Calculated properties

compound, symmetry, functional, result, measured
Ti₃Hf₂C₂N₃, "Imm2, no. 44", MACE-MPA-0 (machine-learned potential), shear modulus (Hill average) 179.4 GPa; Young's modulus (Hill average) 441.9 GPa; Poisson's ratio (Hill average) 0.232; longitudinal speed of sound in a polycrystal 7.657 km/s; transverse speed of sound in a polycrystal 4.525 km/s; elastic Debye temperature 676.4 K, -
ZrMoN₂ (zirconium molybdenum nitride), "P-3m1, no. 164", MACE-MPA-0 (machine-learned potential), shear modulus (Hill average) 110.0 GPa; Young's modulus (Hill average) 291.2 GPa; elastic constant C11 376.3 GPa; elastic constant C12 178.9 GPa; elastic constant C13 224.7 GPa; elastic constant C33 501.2 GPa, -
NiCl₂ (nickel chloride), "P-3m1, no. 164", rev-vdW-DF2, shear modulus (Hill average) 16.96 GPa; Young's modulus (Hill average) 43.20 GPa; largest spin moment on one atom 1.422 μB; energy relative to the R-3m structure -0.53 meV/atom; Poisson's ratio (Hill average) 0.274, NiCl2 (R-3m): ordered moment = 2.11 μB (for Ni)
Sr₂AgAuAs₂ (strontium silver gold arsenide), "P-6m2, no. 187", PET-OMat-S (machine-learned potential), shear modulus (Hill average) 29.10 GPa; Young's modulus (Hill average) 73.64 GPa; elastic constant C11 119.1 GPa; elastic constant C12 47.88 GPa; elastic constant C13 26.81 GPa; elastic constant C33 62.30 GPa, -
zinc-blende AlAs, F-43m, PBEsol, shear modulus (Hill average) 39.80 GPa; Young's modulus (Hill average) 100.8 GPa; elastic constant C11 107.7 GPa; elastic constant C12 54.08 GPa; elastic constant C44 51.87 GPa, "shear modulus = 42.4 GPa, Young's modulus = 116 GPa, C11 = 119 GPa (zincblende, 298 K), C12 = 57.5 GPa (zincblende), C44 = 57.2 GPa (zinc blende, 300 K)"
Ta₃Nb₄WC₄ (tantalum niobium tungsten carbide), "P3m1, no. 156", MACE-MPA-0 (machine-learned potential), shear modulus (Hill average) 111.7 GPa; Young's modulus (Hill average) 295.2 GPa; elastic constant C11 459.4 GPa; elastic constant C12 179.0 GPa; elastic constant C13 179.0 GPa; elastic constant C33 483.1 GPa, -
Ta₂WSi₆ (tantalum tungsten silicide), "C222, no. 21", PET-OMat-S (machine-learned potential), shear modulus (Hill average) 135.5 GPa; Young's modulus (Hill average) 329.9 GPa, -
InAlPSb, "Pmm2, no. 25", PET-OMat-S (machine-learned potential), shear modulus (Hill average) 27.36 GPa; Young's modulus (Hill average) 69.97 GPa, -